1. Rh2CoNiTi4 in P4/mmm: DFT-LDA (remark: doubtful: it includes the strain energy of another functional's geometry) formation energy -0.56 eV per atom
2. monoclinic ordered Hf$_{0.5}$Zr$_{0.5}$N in C2/m, no. 12: PET-OMAD-S (machine-learned potential) shear modulus (Hill average) 142.4 GPa, Young's modulus (Hill average) 359.9 GPa, Poisson's ratio (Hill average) 0.263, longitudinal speed of sound in a polycrystal 6.443 km/s, transverse speed of sound in a polycrystal 3.651 km/s, elastic Debye temperature 534.5 K
3. LaMnSi2 in Cmcm, (001) surface, 4.0 Å film: PET-OMat-S (machine-learned potential) surface energy 1.30 J/m²
4. InSbTe$_3$, isolated sheet: PBE+D3(BJ) (remark: doubtful: the average over energy may be far from the value at the Fermi level itself, and can even change the other way) density of states within about 0.4 eV of the Fermi level 0.167 states/eV per atom
5. anhydrite (CaSO$_4$), (100) slab, 10.5 Å thick: PBE0@PBE ionization energy 9.13 eV
6. SrLaGaO4 in I4mm, (100) surface, 9.6 Å film: HSE06@PBE ionization energy 5.62 eV
7. rhombohedral InAl$_4$P$_3$As$_2$ in R3m, no. 160, neutral arsenic-on-phosphorus antisite (next to 4 Al), 40-atom supercell, referenced to the pure elements: DFT (PBE) (remark: doubtful) formation energy 0.23 eV
8. rhombohedral Ga$_2$NP in R3m, no. 160, sulfur replacing nitrogen, sublattice concentration 1/7: rSCAN (remark: doubtful: it includes the strain energy of another functional's geometry) substitution energy -0.99 eV
9. trigonal ordered Ga$_{0.5}$Al$_{0.5}$Sb in P3m1, no. 156: PBE+D3(BJ) (remark: doubtful: it includes the strain energy of another functional's geometry) formation energy -0.08 eV per atom
10. TaMoN2 in P-3m1, (10-10) surface, 5.0 Å film: DFT (PBE) (remark: doubtful: it includes the strain energy of another functional's geometry) surface energy 1.83 J/m²
11. ZnCd3TeSe2S in Cm: Stillinger-Weber (force field) transverse speed of sound in a polycrystal 2.345 km/s, elastic Debye temperature 258.8 K
12. BaLaAuSi3 in Amm2, Bi substituting for Si (site 1 of 6), 1 in 12: PW91 density of states within about 0.4 eV of the Fermi level 0.490 states/eV per atom
13. cubic RuCoAl$_2$(110) surface in Fm$\bar{3}$m, no. 225, 4.1 Å thick: DFT (PBEsol) work function 4.70 eV
14. trigonal HfSiC$_2$ in P3m1, no. 156: PET-OMAD-S (machine-learned potential) formation energy -0.03 eV per atom
15. Sc2TiSiO7 in Cm, (010) surface, 8.7 Å film: r2SCAN meta-GGA electron affinity 2.24 eV
16. monoclinic ordered Sb$_2$S$_{1.5}$Se$_{1.5}$ in Pm, no. 6, arsenic replacing selenium (site 3 of 6), with 8.33% arsenic: r2SCAN+D3(BJ) lattice constant a 11.20 Å, lattice constant b 3.905 Å, lattice constant c 11.87 Å, mean distance from the doped site to its 3 nearest neighbours 2.703 Å, change in volume per atom -0.499 %
17. monoclinic Hf$_2$Ti$_4$C$_3$N$_3$ in C2, no. 5, neutral carbon vacancy defect (site 2 of 3), calculated in a cell of 36 atoms: r2SCAN meta-GGA density of states within about 0.4 eV of the Fermi level 0.293 states/eV per atom
18. Pt3SSe5 in P31m: PBE+D3(BJ) volume 19.5 Å³ per atom
19. tetragonal ZrO$_2$(100) surface in P4$_2$/nmc, no. 137, 7.1 Å thick: DFT (PBEsol) (remark: doubtful: it includes the strain energy of another functional's geometry) surface energy 1.23 J/m²; vs experimental value: ZrO2 (tetragonal, P42/nmc): mean surface energy = 0.9 J/m² (powder, nanostructure, surface enthalpy, nanocrystalline, area from XRD crystallite size, oxide melt solution calorimetry)
20. trigonal ordered HfSe$_{1.5}$Te$_{0.5}$ in P$\bar{3}$m1, no. 164: DFT-LDA density of states within about 0.4 eV of the Fermi level 0.199 states/eV per atom
21. moncheite (PtTe$_2$), (11$\bar{2}$0) slab, 10.1 Å thick: DFT-LDA density of states within about 0.2 eV of the Fermi level 0.426 states/eV per atom
22. trigonal Sn$_3$Ge$_2$Si in P3m1, no. 156, antimony replacing silicon, sublattice concentration 1/4: LAK density of states within about 0.4 eV of the Fermi level 0.153 states/eV per atom
23. monoclinic PdNiSi$_2$(100) surface in P2$_1$, no. 4, 13.5 Å thick: DFT-LDA density of states within about 0.2 eV of the Fermi level 0.390 states/eV per atom
24. tetragonal Li$_2$CaSiO$_4$(100) surface in I$\bar{4}$2m, no. 121, 5.0 Å thick: DFT-LDA (remark: doubtful: it includes the strain energy of another functional's geometry) surface energy 1.34 J/m²
25. Na3As-type Na$_3$Sb(0001) surface, 18.9 Å thick: DFT-LDA ionization energy 3.02 eV; vs experimental value: Na3Sb (P63/mmc): ionisation energy = 3.1 eV (film, effective photoemission threshold of photocathode)
26. triclinic SiGe$_3$N$_4$O$_2$ in P1, no. 1, neutral germanium vacancy defect (site 1 of 3), calculated in a cell of 30 atoms: HSE06@PBE (remark: doubtful) computed widest gap near the Fermi level 1.767 eV
27. Sc9AlIn2N12 in C2/m: DFT (PBE) (remark: doubtful: it includes the strain energy of another functional's geometry) energy of mixing from Sc3InN4 and Sc3AlN4 in the R-3m structure 12.30 meV/atom
28. cubic PbSiO$_3$ in Pm$\bar{3}$m, no. 221, fluorine replacing oxygen, sublattice concentration 1/24: PBE+D3(BJ) computed widest gap near the Fermi level 0.962 eV, computed gap between filled and empty levels 0.000 eV
29. rhombohedral Sb$_2$SeTe$_2$ in R3m, no. 160: PET-OMAD-S+D3(BJ) (machine-learned potential) volume 27.8 Å³ per atom; vs experimental value: Sb2SeTe2 (R-3m): volume = 30.32 Å³/atom (302 K, diffraction)
30. rhombohedral NaTlO$_2$ in R$\bar{3}$m, no. 166, neutral copper at an interstitial site, 28-atom supercell, referenced to the pure elements: MACE-MPA-0 (machine-learned potential) formation energy 1.74 eV
31. PtNiGe2 in Pmn21: WC (remark: doubtful: it includes the strain energy of another functional's geometry) formation energy -0.42 eV per atom
32. monoclinic Al$_3$SbAs$_2$ in Cm, no. 8: r2SCAN meta-GGA computed band gap 1.40 eV